Calculated properties

[r2SCAN+rVV10] AuTe2Cl (Cmcm, #63): mean atomic volume = 29 Å³ per atom; vs experiment: volume 26.16 Å³/atom (diffraction)
[G₀W₀@HSE06] NiZnF4 (Cmmm, #65), start: HSE06: QP energy gap Eg from HSE06-based G0W0 = 7.70 eV, spin-conserving Eg^dir (G0W0/HSE06) = 7.74 eV, spin splitting of the conduction band edge (HSE06+G0W0) = 0.00 eV, splitting between majority- and minority-spin valence band edges in HSE06-based G0W0 = 0.00 eV
[DFT (r2SCAN)] Pb2MgTeO6 (R-3): r2SCAN electronic dielectric constant = 5.06
[DFT (PBE)] pyrite-type PdAs2: mean atomic volume = 19 Å³ per atom; vs experiment: volume 17.81 Å³/atom (diffraction)